Computed values

monoclinic CaCuP2O7 (#14)
functional: r2SCAN+rVV10, with HSE06's ε∞
static k value: 8
lab value: static permittivity = 9.8 (monoclinic, ceramic, LCR meter)

rock-salt VN (Fm-3m)
functional: DFT-PBEsol
bulk modulus: 346 GPa
lab value: VN (Fm-3m): bulk modulus = 268 GPa (single crystal, film, Voigt-Reuss-Hill average of measured single-crystal elastic constants)

HgIn2Te4 (I-42m)
functional: SCAN
bulk modulus: 28 GPa
lab value: bulk modulus = 29.9 GPa (defect stannite, single crystal, ultrasonic pulse superposition)

rock salt GdAs
functional: DFT (r2SCAN)
cohesive energy: 5.19 eV per atom

tetragonal ZrAl3
functional: DFT (r2SCAN)
formation energy from the elements: -0.5 eV per atom
lab value: formation enthalpy = -206 kJ/mol, or -0.535 eV per atom (at 298 K, by solution calorimetry)

Tl2O (R-3m)
functional: optB88-vdW
length of lattice vector a: 3.589 Å
lattice parameter c: 38.545 Å
lab value: a = 3.516, c = 37.84 Å (anti-CdI2 polytype, rhombohedral)

orthorhombic BaFeF4 (barium iron fluoride) (#36)
functional: RPBE
remark: in its own antiferromagnetic order
magnetic moment per atom: 0.0 μB/atom

eulytine-type Bi4Ge3O12
functional: r2SCANh
high-frequency relative permittivity: 3.97
lab value: electronic permittivity = 4.335 (cubic eulytite, single crystal, 300 K, IR reflectivity)